We ran rev-vdW-DF2 on chalcopyrite AgFeSe2 and found that its spin moment at the Fe site is 3.02 Bohr magnetons.
When kagome iron germanide is calculated with HSEsol, the spin moment at the Fe site is 2.82 Bohr magnetons. Experiment gives it an ordered moment of 1.5 μB (B35-type hexagonal kagome (CoSn type), single crystal, for Fe, neutron scattering).
We ran vdW-DF2 on coulsonite (FeV2O4) and found that its spin moment at the Fe site is 3.16 Bohr magnetons and its spin moment at the V site is 1.53 Bohr magnetons. Measurements on FeV2O4 (Fd-3m) find an ordered moment of 0.85 μB (spinel, for V).
When calcite-type FeBO3 (R-3c) is calculated with HSE06+D3 (remark: D3 may have made this false), the spin moment at the Fe site is 4.09 Bohr magnetons. Experiment gives FeBO3 (R-3c) an ordered moment of 4.7 μB (for Fe, 77 K).
We ran r2SCAN with its own U and V on orthoferrite YFeO3 (on the r2SCAN+U structure) and found that its spin moment at the Fe site is 4.00 Bohr magnetons.
When barringerite (diiron phosphide) is calculated with r2SCAN+D3, the spin moment at the Fe site is 2.43 Bohr magnetons. When it is measured, the ordered moment is 0.92 μB (single crystal, for Fe, 77 K, polarized neutron diffraction at liquid-nitrogen temperature).
When θ-Fe4Al13 (C2/m) is calculated with BLYP, the spin moment at the Fe site is 0.00 Bohr magnetons.
We ran PBE+U on szomolnokite (FeSO4·H2O) (C2/c) and found that its spin moment at the Fe site is 3.46 Bohr magnetons.
When Fe2(SeO3)3 (P63/m) is calculated with r2SCAN+U, the spin moment at the Fe site is 3.95 Bohr magnetons.
We ran DFT-r2SCAN on β-iron monoboride (Pnma) and found that its spin moment at the Fe site is 2.19 Bohr magnetons. Measurements on FeB (Pnma) find an ordered moment of 1.1 μB (for Fe, 4 K, magnetisation).
When iron phosphorus trisulfide (C2/m) (on the r2SCAN+rVV10 structure) is calculated with PBEsol with its own U and V, the spin moment at the Fe site is 3.53 Bohr magnetons. Experiment gives it an ordered moment of 4.52 μB (monoclinic layered, single crystal, for Fe, 2 K, single-crystal neutron diffraction).
We ran B3LYP on iron aluminate (Fd-3m) and found that its spin moment at the Fe site is 3.30 Bohr magnetons.
When cubic ferroferric oxide is calculated with DFT-PBE, the spin moment at the Fe site is 3.40 Bohr magnetons. Experimentally, it has an ordered moment of 4 μB (powder, for Fe, 298 K, A (tetrahedral) site, room temperature uncertain).
We ran DFT-r2SCAN on ferrite (iron) and found that its spin moment at the Fe site is 2.79 Bohr magnetons. Experimentally, Fe (Im-3m) has an ordered moment of 2.2 μB (for Fe, polarized neutron diffraction).
When fayalite (iron orthosilicate) is calculated with HSE06+D3 (remark: D3 may have made this false), the spin moment at the Fe site is 3.47 Bohr magnetons. In the lab, it shows an ordered moment of 4 μB (for Fe, 4.2 K, Fe I site).
When Fe2BP3O12 (P63/m) is calculated with rVV10, the spin moment at the Fe site is 3.74 Bohr magnetons.
When mullite-type Bi2Fe4O9 is calculated with r2SCAN+D3 (remark: D3 may have made this false), the spin moment at the Fe site is 3.81 Bohr magnetons and the spin moment at the O site is 0.20 Bohr magnetons. In experiments on it, the ordered moment is 3.73 μB (single crystal, for Fe, 15 K, single-crystal neutron diffraction).
We ran optB88-vdW on Ca3Fe2Si3O12 (Ia-3d) and found that its spin moment at the Fe site is 3.84 Bohr magnetons.
We ran revPBE on iron pyroborate (P-1) and found that its spin moment at the Fe site is 3.38 Bohr magnetons.
When FeSO4 (Pnma) is calculated with BEEF-vdW, the spin moment at the Fe site is 3.35 Bohr magnetons. Measurements on FeSO4 (orthorhombic, Cmcm) find an ordered moment of 4.1 μB (for Fe, 4.2 K).
We ran DFT-PBEsol on CsCl-type iron monoaluminide and found that its spin moment at the Fe site is 0.70 Bohr magnetons. Measurements on FeAl (Pm-3m) find an ordered moment of 0 μB (for Fe).
We ran DFT (LDA) on jamesonite (Pb4FeSb6S14) and found that its spin moment at the Fe site is 0.00 Bohr magnetons.
When orthorhombic Fe7C3 (Pnma) is calculated with BEEF-vdW, the spin moment at the Fe site is 2.04 Bohr magnetons.
When orthorhombic perovskite samarium orthoferrite is calculated with B3LYP (remark: 4f moments left out), the spin moment at the Fe site is 3.92 Bohr magnetons. Experimentally, it has an ordered moment of 3.692 μB (single crystal, for Fe, single-crystal neutron diffraction at 300 K).